Calculated properties

tetragonal AgPd8 (I4/mmm, no. 139) by SevenNet-l3i5 (machine-learned potential) -> incompressibility 158 GPa
tetragonal Al2ZnSiN4 (I-42m, no. 121) by DFT (PBEsol) -> incompressibility 206 GPa
orthorhombic BiAg3Se4 (Pmn2_1, no. 31) by PET-OMat-S (machine-learned potential) -> incompressibility 43 GPa
cubic perovskite barium ruthenium trioxide, under an applied pressure of 12 GPa by r2SCAN meta-GGA -> incompressibility 226 GPa
MgSc2O (R-3m) by HSE06 hybrid DFT -> incompressibility 82 GPa
tetragonal NbZrSi2Sb2 (P4mm, no. 99) by DFT (PBEsol) -> incompressibility 131 GPa
rocksalt lithium hydride by PET-OMat-S (machine-learned potential) -> incompressibility 38 GPa; vs experiment: bulk modulus 32.35 GPa (from measured elastic constants)
cubic PbPdHf (F-43m, no. 216) by MACE-MPA-0 (machine-learned potential) -> incompressibility 106 GPa